Calculations on a Si atom occupying a Se lattice site in 1T-SnSe2 (space group P-3m1) (1 in every 18 substituted) with r2SCAN+rVV10 yield a substitution energy of 2.58 eV. Calculations on Rb2CdFCl3 (space group Immm) with HSE12s yield an electron effective mass m* of 0.46 m_e. Calculations on Sn2Ge3SeTe4 (space group Imm2) with PET-OMat-S (machine-learned potential) yield a wavenumber of the lowest-lying optical phonon at the Brillouin zone centre (negative if imaginary) of -63.93 cm⁻¹. With PET-MAD-S 1.6 (machine-learned potential), we obtain for a neutral Sn vacancy (site 1 of 2) in Pb3CdSn2Te6 (space group Pm) (pure-element reservoirs, 24-atom supercell) a ΔE_f of 0.65 eV. With DFT-PBEsol, we obtain for Zn3Hg5Se4Te4 (space group P1) a mixing energy relative to Hg2SeTe and Zn2SeTe in the I-42m structure of 11.86 meV atom⁻¹. Calculations on a Si atom occupying a Pt lattice site in L12 Fe3Pt (1 in every 8 substituted) with DFT (r2SCAN) (remark: doubtful) yield a total spin moment m_s of the cell of 72.28 μ_B. With DFT (r2SCAN), we obtain for a neutral Hg vacancy in Cd2HgZnS4 (space group P1) (32 atoms per supercell) an average displacement of first-nearest-neighbor atoms away from the defect site of -0.066 Å and a maximum change in position of a host atom of 0.211 Å. Calculations on neutral O in an interstitial position in MgTe (space group Imm2) (biaxial ε_∥ = +0.5% on (110), 32 atoms/cell) with DFT-PBEsol yield a calculated largest energy gap near the Fermi level of 2.190 eV and a calculated energy gap between occupied and unoccupied states of 0.000 eV. In the lab, undoped MgTe (phase not stated) shows a band gap of 3.49 eV. Calculations on CaNi5Al7 (space group Imm2) with hybrid DFT (HSE06) yield a density of states N(E) averaged over approximately E_F ± 0.4 eV of 0.330 states/eV per atom. With HSE06+D3(BJ), we obtain for a neutral Se vacancy (next to 1 Sn, 1 Ti and 1 Zr) in ZrTi2SnSe8 (space group C2/m) (36-atom cell, from the pure elements) (remark: doubtful: it includes the strain energy of another functional's geometry) a ΔE_f of 1.53 eV. With N12, we obtain for the (010) surface of Mg5VRh6 (space group Cmmm) (19.4 Å film) a work function Φ of 3.71 eV. With DFT (r2SCAN), we obtain for Y6RuSb2 (space group P-62m) a density of states N(E) averaged over approximately E_F ± 0.2 eV of 0.994 states/eV per atom. With DFT (r2SCAN), we obtain for cubic CaSiO3 perovskite an average volume per atom of 9.1 Å3/atom. As measured, CaSiO3 (P-1) has a volume of 13.23 Å³/atom (diffraction). With DFT (r2SCAN), we obtain for neutral N in an interstitial position in LaPd6Cu6 (space group C2/m) (pure-element reservoirs, 26-atom supercell) a ΔE_f of 1.33 eV. Calculations on SnGe2Si4 (space group P1) with rMS-RPBEl yield a density of states N(E) averaged over approximately E_F ± 0.4 eV of 0.095 states/eV per atom. With HSE06+D3(BJ), we obtain for a sheet of W3Mo2S6Se4 (space group Cm) (1 layer) an ionization energy of 5.91 eV.